First-principles data

InVO$_{4}$ in No. 119 was studied in PBE, where its volume equals 13.1 Å³/atom. As measured, InVO4 (Cmcm) has a volume of 13.53 Å³/atom (diffraction). HfZrTaN$_{3}$ in No. 156 was studied in SevenNet-0 (machine-learned potential), where its volume equals 11.6 Å³/atom. WMoSSe$_{3}$ in No. 156 was studied in PBE+D3(BJ), where its volume equals 19.1 Å³/atom. Within PBE, Sr$_{4}$As$_{2}$O in No. 139 is found to have a volume of 28.0 Å³/atom. EuPdPtAs2 in P4/nmm (-3% biaxial strain in the (001) plane) was studied in SevenNet-0 (machine-learned potential), where its volume equals 19.7 Å³/atom. Cd2SSe in P3m1 was studied in optB88-vdW, where its volume equals 27.6 Å³/atom. CuAu-ordered Ga2PAs in P-4m2 (+1.6% biaxial strain in the (001) plane) was studied in PBE, where its volume equals 22.6 Å³/atom. Within r2SCAN, Sr$_{2}$HfZrO$_{6}$ in No. 225 (at 3 gigapascals) is found to have a volume of 13.8 Å³/atom. NiCu$_{3}$ in No. 166 (under biaxial strain of -1% in the (0001) plane) was studied in MEAM (force field), where its volume equals 11.4 Å³/atom. Within PET-OMat-S (machine-learned potential), KMgP in No. 129 is found to have a volume of 25.4 Å³/atom. Within r2SCAN, zincblende AlSb is found to have a volume of 29.4 Å³/atom. When it is measured, the volume is 28.86 Å³/atom (diffraction). Within PBE, NiFe in No. 166 (under biaxial strain of -0.8% in the (0001) plane) is found to have a volume of 11.2 Å³/atom. When unstrained NiFe (P4/mmm) is measured, the volume is 11.49 Å³/atom (diffraction). Ba$_{2}$SnTiO$_{6}$ in No. 25 was studied in r2SCAN, where its volume equals 13.6 Å³/atom. Within PBEsol, CoCu4O5 in P3m1 is found to have a volume of 11.0 Å³/atom. AlBN2 in Amm2 (at 2 GPa) was studied in LDA, where its volume equals 9.6 Å³/atom. CaOsO3 in I4/mcm (+2.25% uniaxial strain along [110]) was studied in PBE, where its volume equals 12.2 Å³/atom. CdSn$_{5}$Se$_{6}$ in No. 35 (uniaxial strain ε = +0.5% along [010]) was studied in rVV10, where its volume equals 28.9 Å³/atom. BaSrZrHfO6 in Pmmm (at 7.5 GPa) was studied in LDA, where its volume equals 13.3 Å³/atom. CaMg$_{2}$Sb$_{2}$ in No. 164 (under biaxial strain of +1.5% in the (0001) plane) was studied in LDA, where its volume equals 27.6 Å³/atom. Experimentally, unstrained CaMg2Sb2 (P-3m1) has a volume of 28.51 Å³/atom (diffraction). Within LDA, Zr$_{2}$Ti$_{2}$Si$_{3}$Ge in No. 6 is found to have a volume of 15.9 Å³/atom. MoC in No. 194 was studied in optB88-vdW, where its volume equals 10.4 Å³/atom. SnCd$_{2}$Se$_{3}$ in No. 139 (under biaxial strain of +1.2% in the (100) plane) was studied in PBE, where its volume equals 25.4 Å³/atom. Within PBE, Cs3Cl2Br in Immm (-3.6% uniaxial strain along [100]) is found to have a volume of 45.6 Å³/atom. Within r2SCAN, WAl$_{5}$ in No. 182 is found to have a volume of 15.1 Å³/atom. Within PBE+D3(BJ), ZnCd$_{3}$Te$_{4}$ in No. 215 (uniaxial strain ε = -3.6% along [110]) is found to have a volume of 32.5 Å³/atom. Sr$_{2}$BiAsO$_{6}$ in No. 87 (under biaxial strain of -3% in the (001) plane) was studied in PBE, where its volume equals 13.6 Å³/atom. MnFe2Co2Ni7 in Amm2 (-3.6% biaxial strain in the (001) plane) was studied in SevenNet-0 (machine-learned potential), where its volume equals 10.6 Å³/atom. WCS in No. 12 (at 2.5 gigapascals) was studied in PET-MAD-S 1.6 (machine-learned potential), where its volume equals 11.6 Å³/atom. Within MACE-MPA-0 (machine-learned potential), MnP-type NiSi in No. 62 is found to have a volume of 12.1 Å³/atom. In the lab, it shows a volume of 12.15 Å³/atom (diffraction). ZrTiSi$_{2}$ in No. 65 was studied in LDA, where its volume equals 15.6 Å³/atom. Within PBE+U, BaFe$_{2}$Si$_{2}$O$_{8}$ in No. 165 is found to have a volume of 16.1 Å³/atom. InBi in No. 166 was studied in vdW-DF2, where its volume equals 36.8 Å³/atom. In experiments on InBi (P4/nmm), the volume is 29.88 Å³/atom (diffraction).